Simulation summary

Within an estimate of Ce³⁺'s light (PBEsol ΔSCF and a learned potential's force constants), Cs2KLuH6 in Fm-3m is found to have an estimated ΔE_Stokes(Ce³⁺) of 0.27 eV and an estimated PL linewidth of each Ce(III) doublet component at T = 300 K of 329 meV.
Within r2SCAN+rVV10, an orthorhombic OsB2(0 1 0) slab in Pmmn, no. 59 is found to have a specific surface energy of 2.93 J/m^2.
Within r2SCAN meta-GGA, FeIrAl2 intermetallic in I4/mmm, no. 139 is found to have a formation energy of -0.67 eV atom⁻¹.
a Sr4AcAsSe4(0 0 1) slab in P4/nmm, no. 129 was studied in r2SCAN+rVV10, where its specific surface energy equals 0.52 J/m^2.
Within r2SCAN meta-GGA, Ta4Co3Au2 intermetallic in I4/mmm, no. 139 (remark: the magnetic order is undecided) is found to have a maximum local moment m_max of 1.68 Bohr magnetons, a saturation magnetization of 0.43 T, an abs((N_↑ − N_↓)/(N_↑ + N_↓)) at E_F of 8 % and an energy of the lowest non-ferromagnetic order relative to the ferromagnetic state of 1 meV per magnetic atom.
Within HSE06 hybrid DFT, Zn(OH)F in Pnma, no. 62 is found to have a formation energy of -1.76 eV atom⁻¹.
GeTa4Te4 in Pbam, no. 55 was studied in r2SCAN+rVV10, where its mean atomic volume equals 26.5 Å³/atom.
Within r2SCAN+rVV10, Sr12Ca4BiAs3Te10 in R-3m, no. 166 is found to have a theoretical density of 4.56 g cm⁻³, an energy above the lowest-energy combination of other phases of 14 meV/atom and an E_coh per atom of 4.09 eV atom⁻¹.
zincblende GaN in F-43m, no. 216 was studied in r2SCAN meta-GGA, where its elastic shear modulus equals 113 GPa and its modulus of elasticity equals 284 GPa. In experiments on GaN (F-43m), the Young's modulus is 293 GPa (film, Berkovich nanoindentation). In experiments on GaN (P63mc), the shear modulus is 123 GPa (isotropic average of measured elastic constants).
Cs2Ga2O(BO3)2 in P-31c, no. 163 was studied in r2SCAN meta-GGA, where its theoretical density equals 4.18 g cm⁻³, its energy above the lowest-energy combination of other phases equals 35 meV/atom and its E_coh per atom equals 5.32 eV atom⁻¹.
Beryllium at the aluminum position (BeAl) in CsRbTlAlS4 in C2, no. 5 was studied in the study of a defect (r2SCAN, against HSE06's band edges), where its dopant formation energy at mid-gap equals 0.67 eV.
RhSnCl5 (rhodium tin chloride) in P21, no. 4 was studied in r2SCAN meta-GGA, where its theoretical density equals 3.17 g cm⁻³, its energy above the lowest-energy combination of other phases equals -3 meV/atom and its E_coh per atom equals 3.17 eV atom⁻¹.
In4Al2S9 (indium aluminum sulfide) in P21, no. 4 was studied in r2SCAN+rVV10, where its magnetization M equals 0.00 μ_B/atom.
Within r2SCAN meta-GGA, RaAg2GeSe4 in I-42m is found to have a theoretical density of 6.21 g cm⁻³, an energy above the lowest-energy combination of other phases of 7 meV/atom and an E_coh per atom of 3.47 eV atom⁻¹.
Within RPA on RPBE's orbitals, for r2SCAN+rVV10's lowest face, ThNi3 intermetallic in Cmcm, no. 63 is found to have a surface formation energy calculated within the random-phase approximation (RPA) of 1.12 J/m^2.
The (11-20) facet of CoPt2Sn3 intermetallic in P63/mmc, no. 194 was studied in r2SCAN meta-GGA, where its work function equals 4.64 eV.